We ran PET-OMat-S (machine-learned potential) on PtPdSn8 (C222) and found that its ΔEf is -0.26 eV/atom.
We ran SevenNet-0 (machine-learned potential) on NbVC (P21/m) and found that its ΔEf is -0.41 eV/atom.
We ran PET-OMat-S (machine-learned potential) on ZrVC2 (P4/mmm, tetragonal) and found that its ΔEf is -0.50 eV/atom.
When ordered InP0.5Sb0.5 (R3m, rhombohedral) is calculated with PBEsol, the ΔEf is -0.08 eV/atom.
We ran PBEsol on Hf2Ta2VC5 (R3m, rhombohedral) and found that its ΔEf is -0.78 eV/atom.
We ran SevenNet-0 (machine-learned potential) on MoReS4 (Cm) (remark: doubtful: it includes the strain energy of another functional's geometry) and found that its ΔEf is -0.61 eV/atom.
We ran PBE on Rb4IrCuC4 (P-3m1, trigonal) (remark: doubtful: it includes the strain energy of another functional's geometry) and found that its ΔEf is 0.15 eV/atom.
When GeSiN2O (Cc, monoclinic) is calculated with PBE+D3(BJ), the ΔEf is -1.11 eV/atom.
We ran SevenNet-l3i5+D3(BJ) (machine-learned potential) on Ba3SrF4Cl4 (I4mm) and found that its ΔEf is -3.42 eV/atom.
When Sc2O3 (Pbcn, orthorhombic) is calculated with MACE-MPA-0 (machine-learned potential), the ΔEf is -3.64 eV/atom. Experimentally, Sc2O3 (Ia-3) has a formation enthalpy of -455.6 kcal/mol (298 K).
We ran PBE on Ge7Si5 (Cm, monoclinic) and found that its ΔEf is 0.03 eV/atom.
When Ag2S (Cmcm) is calculated with PBE, the ΔEf is -0.07 eV/atom. Experimentally, Ag2S (acanthite, P21/c) has a formation enthalpy of -32.6 kJ/mol (298.15 K).
When Cd3HgZnTe5 (P1, triclinic) is calculated with LDA (remark: doubtful: it includes the strain energy of another functional's geometry), the ΔEf is -0.31 eV/atom.
When AlB2-type ScB2 is calculated with PBEsol, the ΔEf is -0.89 eV/atom. In experiments on it, the formation enthalpy is -307 kJ/mol (298 K, solute-solvent drop calorimetry).
We ran PBE+D3(BJ) on a nanosheet of Sn3Se4S2 (P-1, triclinic) (1L nanosheet) and found that its ΔEf is -0.34 eV/atom.
We ran revPBE on Zn6SeTe5 (P3m1, trigonal) (remark: doubtful: it includes the strain energy of another functional's geometry) and found that its ΔEf is -0.48 eV/atom.